Computed values

With PET-OMat-S (machine-learned potential), we obtain for rhombohedral Mg2SSe in R3m, No. 160 an average volume per atom of 25.0 Å³ per atom.
Calculations on B2NP in P-6m2 with PET-OMat-S+D3(BJ) (machine-learned potential) yield an average volume per atom of 12.9 Å³ per atom.
With GGA-PBE, we obtain for hexagonal Mg3CoAl9Si5 in P-62m, No. 189 an average volume per atom of 16.6 Å³ per atom.
With CHGNet 0.3.0 (machine-learned potential), we obtain for Sc3AlN4 in Pm (+1% uniaxial strain along [100]) an average volume per atom of 12.7 Å³ per atom.
With MACE-MPA-0 (machine-learned potential), we obtain for LiNiOS in R3m (at 8 GPa) an average volume per atom of 10.8 Å³ per atom.
Calculations on rhombohedral CdZnS2 in R3m, No. 160 with GGA-PBE yield an average volume per atom of 23.1 Å³ per atom.
With GGA-PBEsol, we obtain for NiRu in R-3m an average volume per atom of 12.0 Å³ per atom.
Calculations on LiNbO3-type LiTaO3 (uniaxial [11-20] strain of -1%) with CHGNet 0.3.0 (machine-learned potential) yield an average volume per atom of 10.9 Å³ per atom. Experiment gives unstrained LiTaO3 (R3c) a volume of 10.57 Å³/atom (293 K, diffraction).
With MACE-MPA-0 (machine-learned potential), we obtain for rhombohedral MgZnO2 in R-3m, No. 166 (biaxial ε_∥ = +1.6%, (0001) plane) an average volume per atom of 10.1 Å³ per atom.
Calculations on rhombohedral Sc5Al2N7 in R-3m, No. 166 (uniaxial [0001] strain of +1%) with GGA-PBE yield an average volume per atom of 10.7 Å³ per atom.
Calculations on hexagonal Ru9Rh in P-6m2, No. 187 (biaxial ε_∥ = -3%, (0001) plane) with SevenNet-0 (machine-learned potential) yield an average volume per atom of 13.9 Å³ per atom.
Calculations on rhombohedral ZrTi6N7 in R-3m, No. 166 with r2SCAN+rVV10 yield an average volume per atom of 9.8 Å³ per atom.